We ran BEEF-vdW on KGaGe [P63/mmc] (remark: doubtful: the smearing may have much effect on the result) and found that its lowest optical phonon at the zone centre (negative if imaginary) is 16.31 cm⁻¹. When Ra2TlTaO6 [Fm-3m] is calculated with LAK, the volume is 15.9 Å³/atom. When ZrNi3Si2 [P6/mmm] is calculated with HISS, the net moment is 0.30 μB/atom. When Cs2SrSn2Se4 [C2/m] is calculated with PET-MAD-S 1.6 (machine-learned potential), the shear modulus (Hill average) is 9.28 GPa, the Young's modulus (Hill average) is 24.12 GPa, the Poisson's ratio (Hill average) is 0.300, the longitudinal speed of sound in a polycrystal is 2.622 km/s, the transverse speed of sound in a polycrystal is 1.402 km/s and the elastic Debye temperature is 141.9 K. When HgPbSSe [P6_3mc] is calculated with N12-SX, the theoretical smallest direct gap is 1.312 eV. We ran DFT-r2SCAN on Sn5S2Se2Te [R3m] (-2.4% biaxial strain in the (10-10) plane) (remark: doubtful: differences from other cells or methods may come from unequal k-meshes, smearings or other settings; without LO-TO splitting) and found that its top optical phonon is 214 cm-1. We ran DFT-r2SCAN on NiCuAg3 [Cm] and found that its mean distance from Cu to its 12 nearest neighbours is 2.742 Å and its mean distance from Ag to its 12 nearest neighbours is 2.758 Å. We ran PET-MAD-S 1.6 (machine-learned potential) on MgSiN2 [R-3m] and found that its energy of formation is -0.37 eV/atom. We ran rev-vdW-DF2 on SnI4 [P-43m] and found that its lowest optical phonon at the zone centre (negative if imaginary) is 40.42 cm⁻¹. We ran PET-OMat-S+D3(BJ) (machine-learned potential) on S [Cmcm] (remark: doubtful: it relaxed to a cell whose proportions differ from the given one's by over 8%) and found that its volume is 22.6 Å³/atom. When S (Fddd) is measured, the volume is 25.78 Å³/atom (diffraction). We ran SCAN on TiCuAl5 [P4/mmm] and found that its density of states within about 0.2 eV of the Fermi level is 0.557 states/eV per atom. When CaAuAgGe2 [I-4m2] is calculated with PET-OMat-S (machine-learned potential), the elastic constant C44 is 25.85 GPa, the Poisson's ratio (Hill average) is 0.353, the longitudinal speed of sound in a polycrystal is 3.543 km/s, the transverse speed of sound in a polycrystal is 1.689 km/s and the elastic Debye temperature is 204.9 K. When ZrHgS2 [R-3m] is calculated with DFT-PBEsol, the volume is 23.5 Å³/atom. We ran r2SCAN+D3(BJ) on SAt [P-1] (in the unit cell of SeAt) and found that its mean distance to the nearest neighbour is 2.434 Å and its mean distance from the S site to its first shell of neighbours is 2.063 Å. When delafossite CuRhO2 [R-3m] is calculated with DFT-PBEsol, the density is 7.138 g/cm³, the mean distance to the nearest neighbour is 1.877 Å, the lattice constant a is 3.072 Å, the lattice constant c is 16.95 Å and the mean distance from the Rh site to its 6 nearest neighbours is 2.037 Å. In experiments on it, a = 3.075, c = 17.165 Å (CsCl2I type). We ran DFT (LDA) on MnFeTe2 [P-4m2] and found that its volume is 20.3 Å³/atom. We ran DFT-PBEsol on MgPtNiAl [F-43m] and found that its density of states within about 0.2 eV of the Fermi level is 0.492 states/eV per atom, its mean Fermi velocity is 6.576 10⁵ m/s, its Drude plasma energy (mean over directions) is 7.050 eV and its resistivity times mean free path, ρλ (mean over directions) is 7.656 10⁻¹⁶ Ω m². When HfTiAg4Al2 [P-6m2] is calculated with DFT-PBEsol, the energy of formation is -0.08 eV/atom. We ran TASK on AuIn3As2Te2 [P-4m2] and found that its theoretical band gap is 0.00 eV. We ran DFT-HSE06 on LaCo2B2 [I4/mmm] (at 3 GPa) and found that its density of states within about 0.2 eV of the Fermi level is 0.272 states/eV per atom. We ran DFT-PBEsol on SnSiGe2 [P3m1] (external pressure of 4.5 GPa) and found that its volume is 23.3 Å³/atom. We ran WC on NiAs2 [Pnnm] (in the unit cell of NiP2) and found that its density of states within about 0.2 eV of the Fermi level is 0.302 states/eV per atom. We ran MACE-MPA-0 (machine-learned potential) on MgCdTe2 [R3m] (remark: without LO-TO splitting) and found that its top optical phonon is 230 cm-1. We ran DFT-PBEsol on MgCd3Zn3Te7 [R3m] and found that its volume is 31.3 Å³/atom.